## trigonal GaAlN2 in P3m1, P3m1 order with 50% unlike pairs
r2SCAN meta-GGA results
calculated band-gap energy: 3.3 eV

## tetragonal TiRu2Al in P4/mmm, +1% uniaxial strain along [001]
DFT (PBE) results
minimum optical phonon frequency ω_min at the Γ point (imaginary modes negative): 148.4 cm⁻¹

## orthorhombic PbZrO3 in Amm2, +1% uniaxial strain along [010]
DFT (PBE) results
average volume per atom: 15 A^3/atom
measured: unstrained PbZrO3 (Amm2): volume 14.36 Å³/atom (diffraction)

## BN, sheet
DFT (PBE) results
heat of formation: -1.3 eV/atom

## hexagonal TlGaSSe in P-6m2
SevenNet-l3i5+D3(BJ) (machine-learned potential) results
remark: doubtful: it relaxed to a cell whose proportions differ from the given one's by over 8%
heat of formation: -0.4 eV/atom

## hexagonal BaBi2 in P6/mmm
PET-MAD-S 1.6 (machine-learned potential) results
average volume per atom: 40 A^3/atom

## trigonal Ti3Se2Te4 in P3m1, +4.5% uniaxial strain along [11-20], other dimensions held
vdW-DF results
density of states within about 0.2 eV of the Fermi energy: 0.388 states/eV per atom

## rhombohedral CdTiBi2 in R3m
PW91 results
average volume per atom: 30 A^3/atom

## Pb2ZnSSe2 in I-4m2
r2SCAN meta-GGA results
calculated band-gap energy: 0.8 eV

## Ti3Fe5 in Im-3m
DFT (PBE) results
calculated band-gap energy: 0.0 eV

## AlPO4 in I-42m
rev-vdW-DF2 results
calculated smallest valence-to-conduction band gap at the same k-point: 5.463 eV

## monoclinic SiSn in Cm
GFN1-xTB (tight binding) results
average volume per atom: 27 A^3/atom

## alpha-MnTe
SCAN results
largest on-site spin moment: 4.136 Bohr magnetons
measured: ordered moment 5 μB (NiAs type, for Mn)

## tetragonal LaYCuS4 in I4mm
PET-MAD-S 1.6 (machine-learned potential) results
heat of formation: -1.7 eV/atom

## L12 AuPd3
DFT (PBEsol) results
calculated band-gap energy: 0.0 eV

## In5GaN3As3 in Cm
PET-MAD-S 1.6 (machine-learned potential) results
average volume per atom: 20 A^3/atom